[DFT (r2SCAN)] intermetallic AuAg3 in #194: calculated E_gap = 0.00 eV
[AM05] Mo8N5 (molybdenum nitride) in #115, lattice fixed to that of Ti8N5: calculated E_gap = 0.00 eV
[HSE06@PBE] SrHfN2 (strontium hafnium nitride) in #129, pressurized to 20 GPa: calculated E_gap = 2.55 eV
[DFT (PBE)] W3MoO12 (tungsten molybdenum oxide) in #75: calculated E_gap = 0.46 eV
[HSE06@PBE] Cs6OBr4 in #167, lattice fixed to that of Cs6OCl4: calculated E_gap = 3.32 eV
[PBEsol+D3(BJ)] intermetallic Ag2CdSn in #156: calculated E_gap = 0.00 eV
[DFT (PBE)] MnCoF4 (manganese cobalt fluoride) in #35, uniaxial ε_[010] = +1.6%, ε_⊥ = 0: calculated E_gap = 0.67 eV
[PBE+D3(BJ)] MoSSe in P-6m2, P-6m2 order with 35% unlike pairs (remark: doubtful: the gap is so narrow that the bands may be crossed or inverted): calculated E_gap = 0.13 eV [experiment: MoSSe (P3m1): optical gap = 1.78 eV (film, 1 layer, 0 K, photoluminescence of the neutral exciton)]
[GW (G0W0 from LDA)] ZrHfO4 (zirconium hafnium oxide) in #123: calculated E_gap = 5.05 eV
[hybrid DFT (HSE06)] Hf2ZrSnSe8 (hafnium zirconium tin selenide), ultrathin sheet, in-plane strain: +1%, biaxial (remark: doubtful: the step to a band edge, which was taken from another method's bands, may not hold here): calculated E_gap = 0.00 eV
[GFN1-xTB (tight binding)] SnGeSi4N8 in Pm: calculated E_gap = 1.68 eV
[B3LYP] indium monoselenide in #160, +1.5% biaxial strain parallel to (0001), zero out-of-plane strain: calculated E_gap = 1.01 eV [experiment: unstrained InSe (rhombohedral, R3m): band gap = 1.32 eV (indirect)]
[hybrid DFT (HSE06)] Sc2InGaO6 (scandium indium gallium oxide) in #146, uniaxial ε_[0001] = -3%, ε_⊥ = 0: calculated E_gap = 5.06 eV
[DFT (r2SCAN)] tetragonal tungsten monoboride, -0.8% (001) biaxial strain: calculated E_gap = 0.00 eV [experiment: unstrained WB (I41/amd): band gap = 0 eV (a metal, no gap)]
[DFT (PBEsol)] In3Ga2Al2As7 (indium gallium aluminum arsenide) in #160, +0.5% (0001) biaxial strain: calculated E_gap = 0.00 eV
[AM05+U] Cu2ScGaO4 (copper scandium gallium oxide) in #164: calculated E_gap = 1.35 eV
[HSE06@PBE] Hf3SiO8 in #12, +2% (010) biaxial strain: calculated E_gap = 4.49 eV
[PW91] In2GaPAs2 in #156: calculated E_gap = 0.00 eV
[DFT (PBEsol)] TaWN2 in Pmm2, +1% biaxial strain in the (010) plane: calculated E_gap = 0.00 eV
[HSE06@PBE] hafnium orthosilicate in #164: calculated E_gap = 5.44 eV [experiment: HfSiO4 (amorphous): band gap = 6.0 eV]
[PBE+D3(BJ)] Ca2Cl3Br in #156: calculated E_gap = 4.96 eV
[DFT (PBE)] intermetallic PtNi2Fe3 in #156: calculated E_gap = 0.00 eV
[PBE0@PBE] AlInGa4As6 (aluminum indium gallium arsenide) in #8, +3.6% (001) biaxial strain (remark: doubtful: a single step from semilocal orbitals may not be sound here): calculated E_gap = 0.63 eV
[HSEsol] Ba2RuTaO6 in P4/mmm: calculated E_gap = 0.00 eV
[GW (G0W0 from PBE)] rock-salt NaF in Fm-3m, +2% biaxial strain in the (111) plane, other dimensions held: calculated E_gap = 10.16 eV [experiment: unstrained NaF (Fm-3m): band gap = 11.5 eV]
[DFT (LDA)] Cr2SiO4 in Fddd, -3% uniaxial strain along [001]: calculated E_gap = 1.47 eV
[AM05] wurtzite ZnO in P63mc: calculated E_gap = 0.74 eV [experiment: band gap = 3.4 eV]
[RPBE] platinum diselenide, ultrathin sheet: calculated E_gap = 1.36 eV
[HSE06@PBE] BiSbS3, sheet: calculated E_gap = 1.42 eV
[DFT (PBEsol)] ScTiInC (scandium titanium indium carbide) in #187: calculated E_gap = 0.00 eV
[DFT (r2SCAN)] SrCaHf2O6 (strontium calcium hafnium oxide) in #121, -3.6% (001) biaxial strain: calculated E_gap = 4.74 eV
[AM05] FeAl in Pm-3m: calculated E_gap = 0.00 eV [experiment: band gap = 0 eV (metallic, no gap)]